DFT results

Compound  Space group  Case  Theory  Remark  Result  lab value
double perovskite tricalcium tungstate  -  under 4.5 GPa  HSE  -  calculated band gap 4.8 eV  Ca3WO6 (P21/c) at ambient pressure: band gap 3.6 eV (powder, diffuse reflectance)
hexagonal NbFeAs  No. 189  -  r²SCAN  not the ground state; doubtful: it relaxed to a cell whose proportions differ from the given one's by over 8%  elastic constant C13 152.3 GPa; elastic constant C33 279.1 GPa; elastic constant C44 107.1 GPa; largest spin moment on one atom 2.338 μB; orbital moment of the most magnetic element 0.047 μB; Poisson's ratio (Hill average) 0.315  -
WTa2Al8  C2/m  -3% uniaxial strain along [001]  GGA-PBEsol  -  volume 15 Å³/atom  -
Pd2TeSeS2  P1  +0.5% biaxial strain in the (001) plane  r²SCAN  -  calculated band gap 0.4 eV  -
hexagonal CrV3C2N2  No. 187  -  r²SCAN  doubtful  energy of formation -0.6 eV/atom  -
CoCuAl  I4mm  -0.75% uniaxial strain along [100]  r²SCAN  -  lattice constant c 8.641 Å; density 7.167 g/cm³; mean distance to the nearest neighbour 2.430 Å; shortest distance from Cu to its first shell of neighbours 2.483 Å; longest distance from Cu to its first shell of neighbours 2.852 Å  -
monoclinic Mn4P3  No. 12  under 9 GPa  r²SCAN  -  volume 12 Å³/atom  -
monoclinic Cu4HfZrSe6  No. 6  ε_[010] = -0.8%, uniaxial  rev-vdW-DF2  -  calculated band gap 0.2 eV  -
tetragonal TiW2Ge2  No. 127  -  GGA-PBEsol  -  calculated band gap 0.0 eV  -
tetragonal ScTiRu6B  No. 119  -  r²SCAN  -  volume 14 Å³/atom  -
Ru4PtNi  Cm  Cm order with 50% unlike pairs  r²SCAN  -  density 13.62 g/cm³; mean distance to the nearest neighbour 2.597 Å; lattice constant a 10.83 Å; lattice constant b 8.516 Å; lattice constant c 7.086 Å; β of the conventional cell 101.0 °  -
rhombohedral Cu6Ge  No. 166  at the lattice parameters of Cu6Sn  AM05  -  density of states within about 0.2 eV of the Fermi level 0.303 states/eV per atom  -
orthorhombic Sr2Co3Ag4  No. 69  -  HSE  not the ground state; doubtful  energy of formation -0.1 eV/atom  -
hexagonal zinc telluride  No. 186  biaxially strained by -1.6% in the (10-10) plane  bond-order (force field)  -  volume 27 Å³/atom  unstrained ZnTe (P63mc): volume 27.59 Å³/atom (diffraction)
rhombohedral Rb2InBiI6  No. 146  -  GGA-PBEsol  -  elastic Debye temperature 89.56 K  -
rhombohedral K3RbZnP2  No. 160  -  GGA-PBEsol  -  mean electron mass 0.27 m_e  -